Calculated properties

| formula | symmetry | functional | remark | result | experiment |
|---|---|---|---|---|---|
| CaCuSn₃ | #65 | r²SCAN | - | ρ 6.11 g/cc | - |
| CdF₂·2H₂O | #12 | r²SCAN+rVV10 | - | average Bader volume per Cd atom 14.2 Å3; average Bader volume per O atom 17.7 Å3; average Bader volume per H atom 1.6 Å3; average Bader volume per F atom 14.9 Å3 | - |
| Cs₂Hg₂F₇ | #2 | r²SCAN | - | d_NN(Hg–F) 2.04 Å; d_NN(Cs–F) 2.91 Å | - |
| BaSc₂O₄ | #227 | r²SCAN | - | bulk modulus K 130 GPa | - |
| C8H13N2O5P | Pc | r²SCAN+rVV10 | - | bulk modulus K 16 GPa | - |
| Ca₃In₈ | #12 | r²SCAN | - | Fermi-level DOS projected onto Ca 3d orbitals (per eV per Ca atom) 0.43; Fermi-level DOS projected onto In 5s orbitals (per eV per In atom) 0.085; Fermi-level DOS projected onto In 5p orbitals (per eV per In atom) 0.32 | - |
| V₃Ni₅Sb₅ | #5 | r²SCAN | - | average Bader volume per V atom 11.0 Å3; average Bader volume per Ni atom 15.4 Å3; average Bader volume per Sb atom 25.3 Å3 | - |
| K2FeP2O7 | P-421m | r²SCAN+U | - | net spin moment 0.00 Bohr magnetons per atom | - |
| HfZr₃S₆ | #12 | r²SCAN | - | 5d orbital population per Hf atom (occupied states) 2.9; 4d orbital population per Zr atom (occupied states) 2.9; 3p orbital population per S atom (occupied states) 4.6; centre of gravity of the occupied S 3p states with respect to the Fermi energy -4.56 eV | - |
| SnB₁₂H₁₂ | #15 | r²SCAN | - | volume per atom 9.8 Å³/atom | - |
| RbCrSnSe₄ | #6 | r²SCAN+rVV10 | - | dE_g/dP -24.4 meV/GPa; computed bandgap volume deformation potential α_V 0.74 eV; computed slope of the minimum direct gap vs. ln(V/V_0) -0.63 eV; volume dependence of the magnetic moment, ∂ln m/∂ln V 0.25; bulk modulus 30.3 GPa | - |
| Rb₂BiMoO₄(PO₄) | #73 | r²SCAN | - | B/G ratio 2.59; longitudinal sound velocity v_L 4.07 km s⁻¹; transverse sound velocity 2.05 km s⁻¹; Debye sound velocity v_D 2.30 km s⁻¹; Debye temperature (Θ_D) 264 K; minimum lattice contribution to the thermal conductivity 0.67 W/mK | - |
| GaTiVO₆ | #102 | r²SCAN | - | formation energy per atom -2.58 eV per atom | - |
| K₃Sc₂TiTe₆ | #12 | r²SCAN+rVV10 | - | hole mass along the b-axis 4.0 m0; hole eff. mass (3° from a) 5.4 m0; effective mass of holes at 3° to the ab-plane normal 24 m0 | - |
| Sc₂Pd₆Al | #166 | r²SCAN | - | ρ × λ (worst axis) 23.3 ×10⁻¹⁶ Ω m² | - |
| Ti₂CoAl₃ | #194 | r²SCAN | - | elastic stiffness C11 263 GPa; elastic stiffness C12 63.2 GPa; elastic stiffness C13 73.4 GPa; elastic stiffness C33 270 GPa; elastic stiffness C44 103 GPa | - |
| MgMnGa₄Se₈ | #5 | r²SCAN+rVV10 | - | computed band gap 2.22 eV | - |
| CuAgZn₃ | #62 | r²SCAN | - | bare intraband plasma frequency ħω_p 8.36 eV; minimum unscreened plasma energy over polarizations 8.02 eV; energy of the lowest plasmon mode 11.43 eV; −Re(ε)/Im(ε) at a wavelength of 633 nm 0.90; solar energy absorption of an opaque layer 22 %; daylight transmittance of a 10 nm film 20 % | - |
| Li₅Mn₆O₁₂ | #1 | r²SCAN+U | - | hole eff. mass (4° from a) 1.7 m0; effective mass of holes at 8° to the ac-plane normal 20 m0; hole effective mass at 20° from the c axis 35 m0 | - |
| Ba₃Ga₄Sn₄ | #71 | r²SCAN | - | volume per atom 29.8 Å³/atom | - |
| Cs₂Hf₂O₅ | #12 | r²SCAN | - | d_NN(Hf–O) 1.87 Å; d_NN(Cs–O) 2.99 Å | - |
| K₂CaCu₆O₂(AsO₄)₄ | #5 | r²SCAN+U | - | volume per atom 13.6 Å³/atom | - |
| Cs₃Ca₂HgF₉ | #164 | r²SCAN | - | Ca-site V_zz 0.073 ×10²¹ V/m²; η_Q(Ca) 0.00; magnitude of the Ca quadrupole coupling constant 0.072 MHz; highest-frequency Ca NQR line 0.015 MHz | - |
| Sr₂Ir₄AlGe₃ | #115 | r²SCAN | metallic, and in good metals electrons carry most of the heat | B/G ratio 2.49; longitudinal sound velocity v_L 4.42 km s⁻¹; transverse sound velocity 2.26 km s⁻¹; Debye sound velocity v_D 2.53 km s⁻¹; Debye temperature (Θ_D) 284 K; minimum lattice contribution to the thermal conductivity 0.71 W/mK | - |
| ScCoAl₂ | #63 | r²SCAN | - | mean net atomic charge of Sc from Bader analysis 1.53 e; mean net atomic charge of Co from Bader analysis -3.46 e; mean net atomic charge of Al from Bader analysis 0.97 e | - |
| C₄H₁₄CuK₂N₆O₈ | #14 | r²SCAN+rVV10 | - | 3p orbital population per K atom (occupied states) 6.0; mean energy of the filled potassium 3p states measured from the valence band edge -12.83 eV; 3d orbital population per Cu atom (occupied states) 9.3; mean energy of the filled copper 3d states measured from the valence band edge -2.50 eV; 2p orbital population per C atom (occupied states) 1.5; mean energy of the filled carbon 2p states measured from the valence band edge -6.93 eV | - |
| CoFeO(BO3) warwickite | Pnma | r²SCAN+U | - | 2p orbital population per O atom (occupied states) 5.1; mean energy of the filled oxygen 2p states measured from the valence band edge -4.01 eV | - |
| CaSc₄Ni₅ | #123 | r²SCAN | - | Ca-site V_zz -3.18 ×10²¹ V/m²; η_Q(Ca) 0.00; magnitude of the Ca quadrupole coupling constant 3.14 MHz; highest-frequency Ca NQR line 0.673 MHz | - |
| Ag₄Ge₂Te₅ | #166 | r²SCAN+rVV10 | - | imaginary part of the interband dielectric function at 0.5 eV 46; imaginary part of the interband dielectric function at 0.75 eV 27; imaginary part of the interband dielectric function at 1 eV 17; imaginary part of the interband dielectric function at 1.25 eV 15; imaginary part of the interband dielectric function at 1.5 eV 19; imaginary part of the interband dielectric function at 2 eV 25 | - |
| Sr₂ZnSbO₆ | #14 | r²SCAN | - | magnitude of the O spin magnetic moment with spin-orbit coupling 0.15 μ_B; total m_s (with SOC) 1.00 μB per formula unit | - |
| Na₂Si₃O₇·H₂O | #14 | r²SCAN | - | volume per atom 12.3 Å³/atom | volume 12.32 Å³/atom (diffraction) |
| TlAgTe₂ | #129 | r²SCAN+rVV10 | - | D(E_F) with spin-orbit interaction 0.42 per eV per atom | - |